DFT results

With DFT-LDA, we obtain for Ag6Cr2O8BrCl [P4mm] ([100] axis strained uniaxially by -2%) an average volume per atom of 14.8 Å³ per atom.
With PET-OMat-S+D3(BJ) (machine-learned potential), we obtain for the calcium magnesium arsenide CaMg2As2 [P-3m1] an average volume per atom of 22.6 Å³ per atom. Measurements on it find a volume of 23.26 Å³/atom (diffraction).